Crystal & Symmetry & System & Method & Remark & Theoretical E$_{gap}$ [eV] & experiment \\
\hline
Cu$_3$SbSe$_4$ & I$\bar{4}$2m, #121 & - & DFT-LDA & - & 0.00 & band gap 0.3 eV (direct, approximate) \\
NaAsS$_2$ & P2$_1$/c, #14 & geometry optimized with r2SCAN & QSGW with the vertex & - & 2.70 & band gap 2.23 eV \\
Tm2CdS4 & Fd-3m & on the r2SCAN structure & HSE06 hybrid DFT & 4f levels left out & 2.12 & band gap 2.4 eV (spinel) \\
Zn$_2$Te$_3$O$_8$ & C2/c, #15 & - & HSE06 hybrid DFT & - & 4.83 & band gap 3.75 eV (single crystal, optical absorption) \\
cubic GaSb & - & - & vdW-DF-cx & - & 0.00 & band gap 0.81 eV (zincblende, 4 K) \\
Cu$_2$ZnSnSe$_4$ & I$\bar{4}$2m, #121 & geometry optimized with r2SCAN & HSE06 hybrid DFT & - & 0.61 & Cu2ZnSnSe4 (kesterite, I-4): band gap 1.05 eV (300 K, direct) \\
cubic Y2O3 & Ia-3 & - & revPBE & - & 4.21 & band gap 5.6 eV (cubic) \\
RbSn$_2$Br$_5$ & I4/mcm, #140 & geometry: r2SCAN-rVV10 & mBJ & - & 2.85 & optical gap 3.2 eV (powder, optical spectroscopy) \\
beta-MgMoO4 & C2/m & - & vdW-DF3-opt2 & - & 3.64 & band gap 4.97 eV (single crystal, optical absorption edge) \\
rock salt EuS & - & - & PBE0 & - & 1.42 & optical gap 1.65 eV (absorption edge) \\
La$_2$Zr$_2$O$_7$ & Fd$\bar{3}$m, #227 & - & SCAN & - & 4.54 & - \\
Sn$_2$P$_2$S$_6$ & Pc, #7 & - & PBE+D3 & - & 1.52 & - \\
CsDyZnTe3 & Cmcm & - & HSE06, corrected for spin-orbit coupling & 4f levels left out & 1.91 & band gap 2.12 eV (orthorhombic, approximate) \\
NaYTe$_4$O$_{10}$ & P4$_2$/nbc, #133 & geometry optimized with r2SCAN & mBJ & - & 4.24 & - \\
beta-FeSe & P4/nmm, #129 & - & r2SCANh & - & 1.54 & - \\
Na$_2$Ti$_3$O$_7$ & P2$_1$/m, #11 & - & DFT-LDA & - & 3.18 & optical gap 3.7 eV (pristine, undoped, UV-vis diffuse reflectance) \\
Rb$_3$Ti$_3$O(PO$_4$)$_3$(P$_2$O$_7$) & Pca2$_1$, #29 & geometry optimized with r2SCAN & PBE0 & - & 5.12 & band gap 3.54 eV (orthorhombic, UV-Vis diffuse reflectance) \\
MnGeP$_2$ & I$\bar{4}$2d, #122 & geometry optimized with r2SCAN & G₀W₀@r2SCAN+U with spin-orbit coupling & - & 1.93 & - \\
GaV$_4$S$_8$ & F$\bar{4}$3m, #216 & - & B3LYP & - & 1.59 & band gap 0.2 eV (single crystal, 300 K, extrapolation of the optical conductivity edge) \\
BiCu3S3 & P212121 & on the r2SCAN structure & HSE06 hybrid DFT & - & 1.71 & optical gap 1.2 eV (direct forbidden Tauc fit, optical absorption) \\
Sr$_2$SnS$_3$F$_2$ & Pnma, #62 & - & revPBE+D3 & - & 2.11 & Sr2SnS3F2 (orthorhombic): band gap 3.06 eV \\
zinc blende MgS & - & - & r2SCAN+D4 & - & 4.19 & - \\
Ag$_2$PdO$_2$ & Immm, #71 & - & BEEF-vdW & - & 0.00 & - \\
Na$_2$ZnGe$_2$Se$_6$ & I4/mcm, #140 & geometry: r2SCAN-rVV10 & PBE0 & - & 2.91 & Na2ZnGe2Se6 (tetragonal): band gap 2.36 eV \\